Sr2FeTaO6 (P4/mmm), under +2.25% shear between [100] and [001]; GGA-PBEsol; theoretical bandgap: 0.00 eV [experiment: Sr2FeTaO6 (alloy, Pnma): band gap 2.08 eV (nanostructure, diffuse reflectance)]
MoAg (Cmmm); LAK; theoretical bandgap: 0.00 eV
cubic Ti2C, -1.5% equibiaxial strain in (001); r²SCAN; theoretical bandgap: 0.00 eV
stishovite (SiO2) (P42/mnm), uniaxially strained by -1.2% along [110]; HSE06@PBE; theoretical bandgap: 7.26 eV [experiment: unstrained SiO2 (P42/mnm): optical gap 8.75 eV (single crystal, 290 K, optical absorption threshold)]
MgTiO3 (I4/mcm), pressure: 2 GPa; GGA-PBE; theoretical bandgap: 2.19 eV [experiment: MgTiO3 (geikielite, R-3) at ambient pressure: band gap 3.7 eV]
WMoGeSi3 (P4mm), +3.6% equibiaxial strain in (001); LAK; theoretical bandgap: 0.00 eV
SnGeSeTe (Pm), uniaxially strained by +1.6% along [010]; LDA; theoretical bandgap: 0.29 eV
BiSb3SeTe5 (Cm), (001) in-plane biaxial strain of -3%, no out-of-plane cell relaxation; rev-vdW-DF2 (remark: doubtful: it relaxed to a cell whose proportions differ from the given one's by over 8%); theoretical bandgap: 0.00 eV
CoNi2Cu (C2/m), +2% equibiaxial strain in (001); LDA; theoretical bandgap: 0.00 eV
MgSn5O6 (Cm), pressure: 10 GPa; HSE; theoretical bandgap: 0.39 eV
t-HfO2, (001) in-plane biaxial strain of +1.5%, no out-of-plane cell relaxation; HSE06@PBE; theoretical bandgap: 6.34 eV [experiment: unstrained HfO2 (phase not stated): band gap 5.8 eV]
W4S5Te3 (Pm); PBE+D3(BJ); theoretical bandgap: 0.39 eV
HfGeO4 (P-4m2), pressure: 4 GPa; r²SCAN; theoretical bandgap: 1.52 eV
PtIn2 (I4/mcm); GGA-PBE; theoretical bandgap: 0.00 eV
HfSSe (P3m1), -3% equibiaxial strain in (0001); LDA; theoretical bandgap: 0.00 eV
ThGeO4 (I41/amd), -3% uniaxial strain along [100], other dimensions held; r2SCAN+rVV10; theoretical bandgap: 4.60 eV
InGa4N2Sb3 (R3m); r²SCAN; theoretical bandgap: 0.00 eV
Al5InN6 (P4/mmm); BLYP; theoretical bandgap: 2.23 eV
NaCl-type ErAs; GGA-PBEsol (remark: not the ground state); theoretical bandgap: 0.00 eV
ScGe2SbTe5 (P3m1), -1% equibiaxial strain in (0001); revTPSS; theoretical bandgap: 0.41 eV
Ge4SSe2Te (Pm); HSE; theoretical bandgap: 1.17 eV
InGaAs2 (P3m1), +0.75% equibiaxial strain in (11-20); mBJ; theoretical bandgap: 0.49 eV [experiment: unstrained Ga0.5In0.5As (alloy, F-43m): band gap 0.75 eV]
Ge2InGaTe5 (R3m); MS2; theoretical bandgap: 0.00 eV
GaAlN2 (P3m1), pressure: 12 GPa; HSE06@PBE; theoretical bandgap: 4.70 eV